Simulation summary

| Formula | Symmetry | Case | measured | Functional | Remark | Result |
|---|---|---|---|---|---|---|
| Be$_{3}$CuTi$_{2}$ | R$\bar{3}$m | - | - | PBEsol | - | volume 11 Å³ per atom |
| Cu3O4 | Fm-3m | - | - | r2SCAN | - | density 4.83 g/cm³; cohesive energy 3.78 eV/atom; states at Fermi level 0.30 per eV per atom |
| Co$_{4}$LuB$_{4}$ | P4$_{2}$/n | - | - | r2SCAN | - | calculated band gap 0.0 eV |
| FeCoBi$_{2}$O$_{6}$ | Pmn2$_{1}$ | - | - | r²SCAN+U | - | energy of formation -1.4 eV per atom |
| wolframite-type TaGaO$_{4}$ | P2/c | - | - | an optimally tuned hybrid (PBE-based, with a spin-orbit correction) | - | calculated excess of the least direct gap over the band gap, by the optimally tuned hybrid 0.21 eV |
| CrFeCs$_{6}$S$_{6}$ | Cm | - | - | r2SCAN | the magnetic order is undecided | largest atomic moment 3.48 μB; magnetisation 0.00 T; lead of parallel spins over the best other order -129 meV per magnetic atom |
| Ti$_{2}$Te | C2/m | - | - | PBEsol | - | energy of formation -0.5 eV per atom |
| Pb$_{3}$Cs$_{5}$F$_{15}$ | P6$_{3}$mc | - | - | HSE06 | - | calculated band gap 2.8 eV |
| buetschliite-type K$_{2}$MnSe$_{2}$O$_{6}$ | - | - | - | r2SCAN | - | net moment 0.0 μB per atom |
| NiMgCaH$_{4}$ | P2$_{1}$3 | - | - | an optimally tuned hybrid | - | calculated band gap 2.9 eV |
| In$_{3}$Li$_{3}$K$_{2}$O$_{7}$ | P31m | - | - | r2SCAN | - | volume 13 Å³ per atom |
| Sn$_{3}$Pt$_{3}$Mn$_{2}$Ti | Imm2 | - | - | r²SCAN+rVV10 | - | volume 20 Å³ per atom |
| Sr2Zn3As2O2 | I4/mmm | - | - | r²SCAN+rVV10 | - | net moment 0.0 μB per atom |
| Ga$_{2}$Hf$_{3}$ | Cmmm | - | - | r2SCAN | - | shear modulus 70 GPa; Young's modulus 177 GPa |
| Cu$_{4}$Ho$_{2}$Ge$_{3}$Si | P4mm | - | - | r2SCAN | - | energy of formation -0.6 eV per atom |
| CrFe$_{2}$S$_{4}$ | Imma | - | - | r2SCAN | - | net moment 0.4 μB per atom |
| AgNaF$_{4}$ | C2/m | - | - | AFQMC on cohesion (with the RPA's size correction) | - | cohesive energy by AFQMC 2.94 eV per atom; share of the cohesive energy that comes from correlation 49 % |
| AgCsPoTe | P4/nmm | - | - | r²SCAN+rVV10 | - | energy of formation -0.6 eV per atom |
| MgK$_{2}$GeO$_{4}$ | I$\bar{4}$ | - | - | r²SCAN+U | - | calculated least direct gap 4.37 eV |
| double perovskite WCrCa$_{2}$O$_{6}$ | - | - | - | r2SCAN | - | energy of formation -2.8 eV per atom |
| Cs2SnI2Cl2 | Fmm2 | - | Cs2SnI2Cl2 (I4/mmm): optical gap 2.62 eV | HSE06 | - | calculated band gap 2.1 eV |
| CsClF | I4/mcm | - | - | r2SCAN | - | calculated band gap 3.8 eV |
| NaO$_{3}$ | Imm2 | - | - | PBE | - | density 2.07 g/cm³; energy above competing phases 6 meV/atom; cohesive energy 3.20 eV/atom |
| FeO(OH) | P212121 | - | FeO(OH) (goethite, Pnma): formation enthalpy -558.98 kJ/mol, or -1.4484 eV/atom (298 K) | PBE | - | energy of formation -1.2 eV per atom |
| TlOF | Pca2$_{1}$ | - | - | r2SCAN | - | volume 14 Å³ per atom |
| BaTe3 | P-421m | - | - | r2SCAN | - | volume 36 Å³ per atom |
| Ni | Fm-3m | no spin | - | r²SCAN+rVV10 | - | energy of formation 0.1 eV per atom |
| In$_{5}$AgSe$_{8}$ | P$\bar{4}$2m | - | volume 27.86 Å³/atom (diffraction) | r²SCAN+rVV10 | - | volume 28 Å³ per atom |
| MnO$_{3}$H$_{2}$ | Cm | - | - | r²SCAN+U | - | largest atomic moment 2.56 μB; magnetisation 0.00 T; lead of parallel spins over the best other order -2 meV per magnetic atom |
| Mo$_{4}$RbO$_{12}$ | C2/m | - | - | r²SCAN+rVV10 | - | bulk modulus 52 GPa |
| AgK$_{2}$BSe$_{4}$ | P$\bar{1}$ | - | - | PBE | - | net moment 0.0 μB per atom |
| Sr2ZnMoO6 | I4/m | - | volume 12.46 Å³/atom (diffraction) | r²SCANh | - | volume 12 Å³ per atom |